Simulation summary

DFT-LDA gives a neutral N vacancy (next to 1 Ge and 2 Si) in GeSi5N8 [I-4] (28-atom cell) a calculated widest gap near the Fermi level of 1.394 eV and a calculated gap between filled and empty levels of 0.000 eV.

r²SCAN gives the F_O defect in MgCr₂O₄ [I4₁/amd] (1 in 16) a calculated widest gap near the Fermi level of 1.495 eV and a calculated gap between filled and empty levels of 0.170 eV. Measurements on MgCr2O4 (Fd-3m) find an optical gap of 1.95 eV (nanostructure, diffuse reflectance).

PBE0@PBE gives the Na_Li⁰ defect in NaLiNb₂O₆ [R3] (40-atom cell) a calculated widest gap near the Fermi level of 5.744 eV and a calculated gap between filled and empty levels of 5.744 eV.

HSE gives the V_Ge⁰ defect in ordered Ge₀.₁₂₅Si₀.₈₇₅ [C2/m] (32-atom cell) (remark: doubtful: the cell, or its vacuum, may be too small for this result) a calculated widest gap near the Fermi level of 1.024 eV and a calculated gap between filled and empty levels of 1.024 eV.